crystal & symmetry & case & method & remark & atomic volume [Å^3/atom] & observed \\
\hline
InAl11 & Amm2 & - & PET-OMat-S (machine-learned potential) & - & 17 & - \\
orthorhombic tridymite (SiO2) & C2221 & - & non-SCC DFTB (tight binding) & - & 14 & volume = 15.08 Å³/atom (diffraction) \\
NbW3O8 & Cmmm & +1.5% uniaxial strain along [001] & PBEsol & doubtful: the cells may differ in a second way, such as a distortion that only some of them made, so their differences needn't come from the stated change & 11 & - \\
AuCuMn2Sb2 & Cm & +0.5% uniaxial strain along [001] & PBE & - & 21 & - \\